formula, space group, case, functional, remark, result, measured
Mo2IrPt5, Amm2, "+2% equibiaxial strain in (001), other strain components zero", r2SCAN, -, average nearest-neighbour interatomic distance 2.725 Å; shortest bond length from Mo to its first coordination sphere 2.771 Å; maximum distance from Mo to its first-shell neighbors 2.832 Å, -
sodium bismuth titanate, C2/m, -, HSE06, -, ΔHf -2.47 eV atom⁻¹, -
ordered TaAs0.5P0.5, Imm2, "Imm2 ordered phase, 17% dissimilar pairs", r2SCAN, -, ΔHf -0.81 eV atom⁻¹, -
COTe, R3m, at 2 GPa, rVV10, -, conduction-band effective mass 0.78 m_0, -
SnS3, P4/nmm, -, PBEsol, doubtful, electronic DOS in a window of about ±0.2 eV centered on the Fermi energy 0.248 states/eV per atom, -
8H-zinc sulfide, -, (11-20) plane strained biaxially by -2.4%, HSE06, -, a-axis length 3.785 Å; lattice parameter c 24.46 Å; volumetric mass density 4.173 g/cm³; average nearest-neighbour interatomic distance 2.320 Å; shortest bond length from Zn to its first coordination sphere 2.319 Å; maximum distance from Zn to its first-shell neighbors 2.337 Å, "unstrained ZnS (8H, P63mc): a = 3.82, c = 24.96 Å; unstrained ZnS (phase not stated): density = 4.079 g/cm³ (300 K)"
C8H2Cl4O4, C2/m, pressurized to 1.5 GPa, HSE06+D3, -, calculated direct band gap 4.566 eV, -
beta1-Cu3Al, Fm-3m, -0.75% biaxial strain in the (110) plane, SevenNet-0 (machine-learned potential), -, average volume per atom 12.3 Å³ per atom, -
HfRh6Au2, Immm, -, r2SCAN, -, volumetric mass density 14.50 g/cm³; average nearest-neighbour interatomic distance 2.721 Å; a-axis length 3.882 Å; lattice parameter b 8.372 Å; lattice parameter c 8.384 Å; average of the 12 shortest interatomic distances from the Hf site 2.754 Å, -
ordered In0.5Ga0.375Al0.125As, P-4m2, under uniaxial strain of +3% in the [110] direction, r2SCAN, -, average volume per atom 25.8 Å³ per atom, -
Cu2GeSe3, Cc, +2.4% shear strain between [100] and [010], PBEsol, -, ΔE vs. the undeformed cell 1.256 meV atom⁻¹; shear stress τ 0.790 GPa, -
C12H10Cl2ZnN2O4, P-1, -, HSE06+D3, -, calculated band-gap energy 3.67 eV, -
Li2AgF3, P-3m1, pressurized to 4.5 GPa, r²SCANh, -, energy at which optical absorption first reaches 10 per micrometre 5.311 eV; reflectance (589 nm) 6.310 %; refractive index at 589 nm 1.671; extinction coefficient κ (λ = 589 nm) 0.000; refractive index at 193 nm 1.802; extinction coefficient κ (λ = 193 nm) 0.619, -
BaCu2O2, I4_1/amd, (001) plane strained biaxially by +2%, optB88-vdW, -, ΔE vs. the undeformed cell 3.553 meV atom⁻¹; mean biaxial stress (tension positive) 1.640 GPa, -
MgCdHg2Te4, P3m1, -, MACE-MPA-0 (machine-learned potential), -, ΔHf -0.44 eV atom⁻¹, -
BaTa3O8, C2/m, -, PBEsol, -, ΔHf -2.80 eV atom⁻¹, -
BaSrPbF6, Imm2, under uniaxial strain of -1% in the [100] direction, HSE06, -, average volume per atom 17.8 Å³ per atom, -
Al2GaP2As, I4mm, -, OFR2, -, calculated band-gap energy 0.00 eV, -
ScVTa2O8, P2, "+3% equibiaxial strain in (001), other strain components zero", PET-OMat-S (machine-learned potential), -, ΔE vs. the undeformed cell 25.42 meV atom⁻¹; mean biaxial stress (tension positive) 10.89 GPa, -
Ba3Y4O9, R3, "+2% equibiaxial strain in (10-10), other strain components zero", PBEsol, -, calculated band-gap energy 3.32 eV, "unstrained Ba3Y4O9 (R3): band gap = 5.59 eV (powder, diffuse reflectance)"
titanium(III) oxyfluoride, P4_12_12, -, HSE06, -, max. atomic spin moment ms 0.752 μ_B, -
Fe2Pt5Zn, I4/mmm, on the lattice of Fe2Ni5Zn, optPBE-vdW, -, electronic DOS in a window of about ±0.2 eV centered on the Fermi energy 0.816 states/eV per atom; spin polarisation near the Fermi level 20.39 %; max. atomic spin moment ms 1.568 μ_B, -
Mn3Co, P6_3/mmc, pressurized to 2 GPa, PBEsol, -, bulk modulus K 317 GPa, -
Ca4N2Se, Cmcm, pressurized to 15 GPa, HSE06, -, maximum distance from N to its first-shell neighbors 2.486 Å; volume strain εV -14.85 %, -
Co6IrGe4, P3m1, -, HSE12, doubtful: the cell isn't fully relaxed, average volume per atom 13.5 Å³ per atom, -
CaGdPTe, R3m, -, SevenNet-0 (machine-learned potential), -, average volume per atom 28.0 Å³ per atom, -
Ni7PtAl4, Pm, -, r2SCAN, -, electronic DOS in a window of about ±0.4 eV centered on the Fermi energy 0.576 states/eV per atom, -
Lu3Ru2Al, P4/mmm, "-3.6% equibiaxial strain in (001), other strain components zero", PBEsol+DMFT, -, largest local d moment surviving at long times in the paramagnet 0.028 μ_B; maximum instantaneous local moment of a d shell 1.433 μ_B; quasiparticle mass renormalisation 1.047, -
BeSn2ZnTe4, C2/m, (001) plane strained biaxially by -3%, MACE-MPA-0 (machine-learned potential), -, ΔE vs. the undeformed cell 9.707 meV atom⁻¹; mean biaxial stress (tension positive) -1.591 GPa, -
Cs2RbCuF6, Fm-3m, -, r2SCAN, -, a-axis length 9.118 Å; volumetric mass density 4.633 g/cm³; average nearest-neighbour interatomic distance 2.247 Å, -
Bi5SiS4, I4/m, -, PET-OMAD-S (machine-learned potential), without LO-TO splitting, highest-frequency Γ mode without LO–TO splitting 234 cm-1, -
tantalum disulfide, Fmm2, at the lattice parameters of CrS2, EV93, -, electronic DOS in a window of about ±0.2 eV centered on the Fermi energy 0.789 states/eV per atom; average Fermi velocity 2.728 10⁵ m/s, -